Simulation summary

* A15 Mo3Ga: PBE volume 15.3 Å³ per atom [experiment: volume = 15.05 Å³/atom (35 K, diffraction)]